| compound | symmetry | system | expt. | functional | remark | result |
|---|---|---|---|---|---|---|
| LuIn3 | Pm-3m | - | volume = 23.59 Å³/atom (diffraction) | MACE-MPA-0 (machine-learned potential) | - | volume 24.3 Å³ per atom |
| rhombohedral InGa2N3 | R3 | - | - | GFN1-xTB (tight binding) | - | volume 14.2 Å³ per atom |
| tetragonal MgLu2O4 | I4/mmm | - | - | AM05 | - | calculated smallest direct gap 3.682 eV |
| tetragonal TaRhCo2 | P4/mmm | - | - | GGA-PBE | - | density of states within about 0.2 eV of the Fermi level 0.906 states/eV per atom; mean Fermi velocity 2.930 10⁵ m/s |
| SnSi3O8 | Fmm2 | at 3 GPa | - | LDA | doubtful | hole mass (harmonic mean over directions) 1.984 m_e |
| orthorhombic HfSi2 (hafnium disilicide) | Fddd | - | - | MACE-MPA-0 (machine-learned potential) | - | bulk modulus 144 GPa |
| orthorhombic TiSi (titanium monosilicide) | Cmmm | -1% biaxial strain parallel to (001) | unstrained TiSi (orthorhombic, Pnma): density = 4.34 g/cm³ (printed as specific gravity) | GGA-PBE | - | lattice constant a 3.618 Å; lattice constant b 4.145 Å; lattice constant c 3.842 Å; density 4.378 g/cm³; mean distance to the nearest neighbour 2.639 Å; shortest distance from Ti to its first shell of neighbours 2.639 Å |
| trigonal ordered MgSe0.25Te0.75 | P3m1 | (0001) biaxial strain, ε_∥ = +1%, ε_⊥ = 0 | - | GGA-PBE | - | mean distance to the nearest neighbour 2.744 Å; shortest distance from Se to its first shell of neighbours 2.599 Å; longest distance from Se to its first shell of neighbours 2.715 Å |
| monoclinic NaCuH2Se2 | C2 | - | - | HSE03 | - | calculated smallest direct gap 3.203 eV |
| tetragonal Ga2AlNAs2 | I-4m2 | - | - | PET-MAD-S 1.6 (machine-learned potential) | - | elastic constant C44 62.98 GPa; Poisson's ratio (Hill average) 0.261; Vickers hardness (empirical estimate) 7.825 GPa; longitudinal speed of sound in a polycrystal 5.690 km/s; transverse speed of sound in a polycrystal 3.234 km/s; elastic Debye temperature 405.1 K |
| LaTaO4 | Cmc21 | -1.2% biaxial strain in the (001) plane | - | MACE-MPA-0 (machine-learned potential) | - | energy relative to the unstrained cell 2.627 meV/atom; mean in-plane stress, positive in tension -2.510 GPa |
| TaMnZn | Ama2 | - | - | PET-OMat-S (machine-learned potential) | - | shear modulus (Hill average) 68.25 GPa; Young's modulus (Hill average) 180.6 GPa |
| Sn2GePb2 | Imm2 | - | - | LDA | - | calculated band gap 0.00 eV |
| Ti2RuIrO8 | Cmm2 | - | - | GGA-PBE | - | density of states within about 0.4 eV of the Fermi level 0.435 states/eV per atom; spin polarisation near the Fermi level -1.79 %; largest spin moment on one atom 0.655 μB |
| CaHgOS | P63mc | -1.6% biaxial strain in the (0001) plane | - | HSE06@PBE | - | calculated smallest direct gap 1.717 eV |
| In3AlAs4 | P1 | Cm order with 42% unlike pairs | - | r²SCAN | - | lattice constant a 4.238 Å; lattice constant b 7.342 Å; lattice constant c 7.347 Å; density 5.170 g/cm³; mean distance to the nearest neighbour 2.547 Å |
| In2GaScN4 | I-4 | - | - | SevenNet-l3i5 (machine-learned potential) | - | formation energy -0.48 eV per atom |
| anti-K2NiF4-type Sr4Sb2O | - | shear strain of +6.75% between the [100] and [001] directions | - | vdW-DF2 | - | energy relative to the unstrained cell 11.18 meV/atom; shear stress 1.644 GPa |
| rhombohedral LuYSc2O6 | R32 | - | - | r²SCAN | - | density 6.014 g/cm³; mean distance to the nearest neighbour 2.099 Å; lattice constant a 5.627 Å; lattice constant c 13.59 Å; mean distance from the Lu site to its 3 nearest neighbours 2.144 Å |
| hexagonal LaH2F | P6/mmm | - | - | r²SCAN | - | bulk modulus 58 GPa |
| tetragonal CoRuSi4 | I41/amd | - | - | MACE-MPA-0 (machine-learned potential) | - | elastic constant C11 -1526 GPa; elastic constant C12 1889 GPa; elastic constant C13 162.0 GPa; elastic constant C33 195.0 GPa; elastic constant C44 29.34 GPa |
| NaNdS2 | R-3m | +1% biaxial strain in the (0001) plane, other dimensions held | - | GGA-PBE | - | magnetic moment 0.75 μB per atom |
| Co2PdPtNi2 | P3m1 | -1.6% uniaxial strain along [0001] | - | GGA-PBEsol | - | density of states within about 0.2 eV of the Fermi level 1.184 states/eV per atom; spin polarisation near the Fermi level -71.24 %; largest spin moment on one atom 1.854 μB; energy relative to the unstrained cell 3.369 meV/atom; uniaxial stress, positive in tension -5.527 GPa |
| NaLiMn4S8 | F-43m | - | - | GGA-PBE | - | calculated band gap 0.00 eV |